CrPtS4 (chromium platinum sulfide) (space group P2/m, no. 10)
functional: LDA
remark: doubtful: it includes the strain energy of another functional's geometry
E_f: -0.6 eV/atom

Mg4SnSiO8 (space group P3m1)
functional: revPBE
E_f: -2.4 eV/atom

ordered Hf0.25Zr0.75C (space group C2/m, no. 12)
functional: PET-OMat-S (machine-learned potential)
E_f: -0.9 eV/atom

Nd2TiAlO6 (neodymium titanium aluminum oxide) (space group P4/mmm, no. 123)
functional: MACE-MPA-0 (machine-learned potential)
remark: not the ground state
E_f: -3.3 eV/atom

HfWO5 (hafnium tungsten oxide) (space group Pm, no. 6)
functional: PBE
remark: doubtful: it includes the strain energy of another functional's geometry
E_f: -2.6 eV/atom

Y2InGaO6 (yttrium indium gallium oxide) (space group P-6m2, no. 187)
functional: PBE
remark: doubtful: it includes the strain energy of another functional's geometry
E_f: -2.6 eV/atom

Sn2GeSi (space group P3m1)
functional: rSCAN
remark: doubtful: it includes the strain energy of another functional's geometry
E_f: 0.1 eV/atom

Pt2Pd2GeSi (space group Cm, no. 8)
functional: PBE
remark: doubtful: it includes the strain energy of another functional's geometry
E_f: -0.5 eV/atom

InGa3As2Sb2 (space group R3m, no. 160)
functional: PET-MAD-S 1.6 (machine-learned potential)
E_f: -0.3 eV/atom

monoclinic AlGaO3 (space group C2/m)
functional: MACE-MPA-0 (machine-learned potential)
E_f: -2.6 eV/atom

zinc-blende Si0.5Ge0.5 (space group F-43m, no. 216)
functional: AM05
E_f: 0.0 eV/atom

Ga2SbI (space group P-6m2, no. 187)
functional: rev-vdW-DF2
E_f: -0.1 eV/atom

ordered SiS0.25Se1.75 (space group C2, no. 5)
functional: LDA
E_f: -0.4 eV/atom

ordered CoGe0.25Si0.75 (space group Pm, no. 6)
functional: PBEsol
E_f: -0.5 eV/atom

CrB4 (space group Pnnm)
functional: LDA
E_f: -0.4 eV/atom

LiInSe2 (space group P-4m2)
functional: LDA
E_f: -0.9 eV/atom

rutile-type tellurium dioxide
functional: PBE
E_f: -0.6 eV/atom
experimental value: TeO2 (P41212): formation enthalpy -322.7 kJ/mol, or -1.115 eV per atom

Ge2SbBiS5 (space group P3m1, no. 156)
functional: rev-vdW-DF2
E_f: -0.4 eV/atom

HfTaAlC (hafnium tantalum aluminum carbide) (space group P-3m1, no. 164), ordering with P-3m1 symmetry, 17% of pairs unlike
functional: PET-OMAD-S (machine-learned potential)
E_f: -0.7 eV/atom

AuCuIn2Sn6 (space group C2)
functional: r2SCAN
remark: doubtful: it includes the strain energy of another functional's geometry
E_f: 0.0 eV/atom

Nb6AsP5 (space group Cm)
functional: PBE
E_f: -1.0 eV/atom

ZnCdS2O8 (space group Amm2, no. 38)
functional: PBEsol+D3(BJ)
E_f: -1.4 eV/atom

Mn4P (manganese phosphide) (space group Pm-3m, no. 221)
functional: r2SCAN
remark: not the ground state
E_f: 0.1 eV/atom

calcium hexaboride (CaB6) (space group Pm-3m, no. 221)
functional: PBE
E_f: -0.4 eV/atom
experimental value: formation enthalpy -28.6 kcal/mol (298 K)

CaCuNiP2 (space group I-4m2)
functional: BLYP
E_f: -0.7 eV/atom

Er3Mn4Si4 (erbium manganese silicide) (space group Immm, no. 71)
functional: PBE
E_f: -0.5 eV/atom

Zr2Si3O10 (space group C2, no. 5)
functional: r2SCAN
E_f: -3.2 eV/atom

W3GaN (tungsten gallium nitride) (space group Pm-3m, no. 221)
functional: PBE
E_f: 0.1 eV/atom

CPb9 (space group I-4)
functional: PBEsol
E_f: 0.4 eV/atom

As8Se9 (space group R-3m, no. 166)
functional: PBE+D3(BJ)
E_f: -0.1 eV/atom

MgIn2HfO6 (space group P-6m2)
functional: PBE
E_f: -2.2 eV/atom

HfSc3N4 (hafnium scandium nitride) (space group Pm-3m, no. 221)
functional: PBE
E_f: -2.1 eV/atom